DFT results

[GLLB-SC] trigonal ZnMgTe2 (space group P3m1), -1.2% biaxial strain in the (0001) plane: computed minimum direct energy gap = 2.458 eV
[HSE06] Ga2TeSe (space group P-6m2), -1% uniaxial strain along [11-20]: computed minimum direct energy gap = 0.985 eV [experimental value: GaTe0.5Se0.5 (alloy, monoclinic, C2/m): band gap 1.8 eV (nanostructure, photoluminescence)]
[r2SCAN] cubic Na2O (space group Pn-3m): computed minimum direct energy gap = 1.034 eV
[GW (G₀W₀@PBE)] tausonite (TiSrO3), -1.5% uniaxial strain along [001]: computed minimum direct energy gap = 3.661 eV [experimental value: unstrained TiSrO3 (cubic perovskite, Pm-3m): smallest direct gap 3.75 eV (Γ-Γ)]
[HSE06@PBE] Ge4SSe2Te (space group Pm), +3% uniaxial strain along [010]: computed minimum direct energy gap = 0.880 eV
[HSE06@PBE] wurtzite CdTe: computed minimum direct energy gap = 1.524 eV [experimental value: CdTe (P63mc): band gap 1.47 eV (film, UV-Vis absorption)]
[HSE06@PBE] tetragonal ZnLiCsF4 (space group P4/mmm), at 4 GPa: computed minimum direct energy gap = 7.762 eV
[PBEsol] tetragonal TiZrHf2O8 (space group I-4): computed minimum direct energy gap = 3.594 eV
[GFN1-xTB (tight binding)] trigonal MoWS3Se (space group P3m1), +1% biaxial strain in the (0001) plane, other dimensions held: computed minimum direct energy gap = 1.472 eV
[HSE06@PBE] monoclinic Al2Ga3InP6 (space group Pm), +0.5% uniaxial strain along [010]: computed minimum direct energy gap = 2.254 eV
[HSE06@PBE] triclinic SrCsCl3 (space group P1), +0.75% shear strain between [100] and [010]: computed minimum direct energy gap = 6.448 eV
[HSE06@PBE] monoclinic ZrO2 (space group P21/c), at 8 GPa: computed minimum direct energy gap = 6.104 eV [experimental value: ZrO2 (monoclinic, P21/c) at ambient pressure: smallest direct gap 5.3 eV (electron energy loss spectroscopy)]
[HSE06] trigonal GaSc5N6 (space group P3m1), on the lattice of In5GaN6: computed minimum direct energy gap = 3.250 eV
[GFN1-xTB (tight binding)] monoclinic GeSi3C4 (space group Cm), +4.5% shear strain between [001] and [010]: computed minimum direct energy gap = 3.128 eV
[GW (G₀W₀@PBE)] SiS2-type BeCl2, +3.6% biaxial strain in the (001) plane: computed minimum direct energy gap = 9.496 eV
[WC] MoWTe4 (space group P-6m2): computed minimum direct energy gap = 0.829 eV
[PBE] MoWO6, freestanding sheet, +3% biaxial strain in its plane: computed minimum direct energy gap = 2.747 eV
[HSE06] GeBi2Te4, freestanding sheet: computed minimum direct energy gap = 1.565 eV
[PBE0] monoclinic Al2YBN4 (space group Pm): computed minimum direct energy gap = 4.085 eV
[HSE03] SnPtSe4, sheet: computed minimum direct energy gap = 1.772 eV
[HSE06@PBE] hexagonal Mo2SSe3 (space group P-6m2), -1.5% biaxial strain in the (0001) plane: computed minimum direct energy gap = 1.707 eV
[PW91] α-CsSnI3 (space group Pm-3m): computed minimum direct energy gap = 0.481 eV
[PBE] SnGa2O4 (space group Ama2): computed minimum direct energy gap = 3.055 eV
[LDA] trigonal Bi2TeSe (space group P3m1), -1% biaxial strain in the (0001) plane (remark: doubtful: the k-points may have missed a band edge, or a crossing of bands): computed minimum direct energy gap = 0.157 eV
[HSE06] orthorhombic SnSi3O8 (space group Pmm2), +2% uniaxial strain along [001]: computed minimum direct energy gap = 4.787 eV
[PBE0@PBE] monoclinic AuAsP2O7 (space group C2), on the lattice of AuSbP2O7: computed minimum direct energy gap = 4.681 eV
[PBEsol] CaI2, freestanding sheet: computed minimum direct energy gap = 4.370 eV
[r2SCAN+D3(BJ)] monoclinic AlGaIn2Sb4 (space group Pm): computed minimum direct energy gap = 0.528 eV
[PBE0@PBE] rhombohedral GaAl3Se6 (space group R3): computed minimum direct energy gap = 2.286 eV
[HSE06@PBE] hexagonal Na3Sb (space group P63/mmc), +1.6% biaxial strain in the (0001) plane: computed minimum direct energy gap = 0.973 eV [experimental value: unstrained Na3Sb (α, P63/mmc): band gap 1.1 eV]
[PBEsol] InAlSe3 (space group R-3), on the lattice of InAlS3: computed minimum direct energy gap = 1.530 eV
[HSE06] YScInN3 (space group P3m1): computed minimum direct energy gap = 3.118 eV